Calculated properties

## BiSbSeTe2, sheet
PET-OMAD-S (machine-learned potential) results
lowest ω_opt(Γ) (< 0 if imaginary): 38.66 1/cm

## CsCl-type PdMn
DFT-PBE results
remark: not the ground state
density of states within about 0.2 eV of the Fermi energy: 0.547 states/eV per atom
average electron speed at the Fermi level: 6.066 10⁵ m/s
spin polarisation near the Fermi level: -42.74 %
maximum local spin moment: 3.965 Bohr magnetons
experiment: PdMn (P4/mmm): ordered moment 4.4 μB (for Mn, neutron diffraction)

## ordered Sn0.5Ge0.5O2 (space group P321), under 0.5 GPa
DFT-PBEsol results
computed E_gap: 2.23 eV

## ordered Sc0.25In0.25Ga0.5N (space group Pm), uniaxially strained by +3% along [100]
DFT-PBE results
average volume per atom: 13.6 Å³/atom

## Ba3 Fe2 O14 Si4 (space group C2)
PBE+U results
ΔHf: -3.01 eV atom⁻¹

## TiVP2 (space group Imm2), +1.6% biaxial strain in the (010) plane
DFT (LDA) results
remark: doubtful: the smearing may have much effect on the result
magnetic moment per atom: 0.00 μ_B/atom

## thallium tantalum selenide (space group I-43m)
HSEsol results
computed E_gap: 2.88 eV

## VSnS4 (space group C2/m)
DFT-HSE06 results
magnetic moment per atom: 0.17 μ_B/atom

## tantalum diselenide (space group Pa-3)
r2SCAN+rVV10 results
polycrystalline transverse sound velocity: 2.181 km/s
θD^el: 263.1 K
experiment: TaSe2 (1T, commensurate CDW (star-of-David), triclinic AC stacking, P-1): Debye temperature 206 K (single crystal, calorimetric, specific heat)

## Pb2TiSnO6 (space group P4/mmm)
DFT-PBEsol results
computed smallest valence-to-conduction band gap at the same k-point: 1.790 eV

## ordered Ga0.6Al0.4As0.8Sb0.2 (space group R3m)
DFT-PBEsol results
a-axis lattice constant: 4.074 Å
unit-cell parameter c: 49.96 Å
mass density: 4.748 g/cm^3
average nearest-neighbor distance: 2.470 Å
minimum first-shell distance around Al: 2.468 Å
longest Al–X distance (X = first-shell neighbor): 2.661 Å

## Fe2Pt3Ni3 (space group Pmm2)
DFT-PBEsol results
a-axis lattice constant: 3.642 Å
length of lattice vector b: 5.289 Å
unit-cell parameter c: 5.240 Å
mass density: 14.36 g/cm^3
average nearest-neighbor distance: 2.497 Å
minimum first-shell distance around Pt: 2.464 Å

## In4Al2NSb5 (space group P3m1)
DFT-PBEsol results
mass density: 5.365 g/cm^3
average nearest-neighbor distance: 2.560 Å
a-axis lattice constant: 4.355 Å
unit-cell parameter c: 21.41 Å
mean first-shell distance ⟨R⟩ for the Al site: 2.499 Å

## ordered MoS0.25Se1.25Te0.5 (space group P3m1), P3m1 atomic arrangement with 4% mixed pairs
SevenNet-0 (machine-learned potential) results
remark: doubtful: it includes the strain energy of another functional's geometry
ΔHf: -0.60 eV atom⁻¹

## Au2 In3 Sb1 (space group R3m), under biaxial strain of -1% in the (0001) plane
DFT-PBEsol results
density of states within about 0.2 eV of the Fermi energy: 0.363 states/eV per atom
average in-plane stress (σxx + σyy)/2 (tensile > 0): -1.039 GPa

## boron arsenide, 2D sheet
DFT-PBEsol results
remark: without LO-TO splitting
highest optical phonon frequency at Γ: 832 1/cm